At the DFT (PBEsol) level, O substituting for N (next to 3 Al and 3 Nb) in Nb2AlN3 (C2/m) (1 in 18) shows a ΔE_sub of -1.75 eV.
According to DFT-LDA, a two-dimensional crystal of SnPtSe₄ (P2/c, #13) (2L) has a valence band maximum below the vacuum level of 5.88 eV.
According to DFT (PBE), the (112̄0) facet of RuRh (R3̄m, #166) (5.4 Å thick layer) has an average nearest-neighbour interatomic distance of 2.557 Å, a slab thickness between the outermost nuclei of 3.843 Å and a minimum nearest-neighbour distance of 2.547 Å.
At the r2SCAN meta-GGA level, V(N)⁰ in Ge₂SiN₄ (I4̄2d, #122) (28-atom supercell) shows an average outward relaxation of the first-neighbor shell around the defect of -0.066 Å and a maximum host-atom displacement of 0.198 Å.
At the HSE06 hybrid DFT level, the (112̄0) facet of HgZnTe₂ (R3m, #160) (4.4 Å thick layer) shows a valence band maximum below the vacuum level of 5.66 eV.
At the DFT-LDA level, Al substituting for Si in stannite Cu2HgSiTe4 (I-42m) (1 in 4) (remark: doubtful: it includes the strain energy of another functional's geometry) shows a ΔE_sub of -0.91 eV.
According to HSE06 hybrid DFT, CoV₂O₆ (C2/m, #12) has a theoretical largest eigenvalue gap in the neighborhood of the Fermi level of 2.593 eV, a theoretical E_LUMO − E_HOMO of 2.593 eV and a largest local spin magnetic moment μ_spin of 2.655 Bohr magnetons. Experimentally, it has an ordered moment of 4.77 μB (for Co, including a large orbital part, at 4 K, by neutron diffraction, on a powder).
According to rigid-ion Morse (force field), ScZnAlO₄ (Imma, #74) has a volume per atom of 10.7 Å3/atom.
At the MACE-MPA-0 (machine-learned potential) level, a two-dimensional crystal of SnPtSeS₃ shows an enthalpy of formation of -0.37 eV atom⁻¹.
According to WC, F(H) (14-fold site) in La₂H₅ (I4₁/amd, #141) (10% F-doped) has a near-Fermi-level density of states (DOS, window half-width ≈ 0.4 eV) of 0.177 states/eV per atom.
At the PBE0@PBE level, the (010) surface of MgCdZn2Te4 (Cm) (4.4 Å film) shows a theoretical E_g of 3.84 eV.
At the r2SCAN meta-GGA level, the (010) facet of TiTaAl₄ (Amm2, #38) (3.9 Å thick layer) shows a near-Fermi-level density of states (DOS, window half-width ≈ 0.2 eV) of 0.536 states/eV per atom.
At the r2SCAN+rVV10 level, InAlPBi (Cm) shows a bulk elastic modulus of 56 GPa.
According to HSE06@PBE, the (110) facet of Na₂HF (P4/mmm, #123) (9.4 Å thick layer) has a conduction band minimum below the vacuum level of 0.69 eV.
At the DFT (PBEsol) level, the (112̄0) facet of TlNaF₂ (R3̄m, #166) (3.5 Å thick layer) shows an average nearest-neighbour interatomic distance of 2.241 Å, a slab thickness between the outermost nuclei of 2.339 Å and a minimum nearest-neighbour distance of 2.190 Å.
At the DFT (PBE) level, the (100) surface of TlGaSeTe (P4/mbm) (8.5 Å film) shows an average nearest-neighbour interatomic distance of 2.717 Å, a slab thickness between the outermost nuclei of 7.180 Å and a minimum nearest-neighbour distance of 2.432 Å.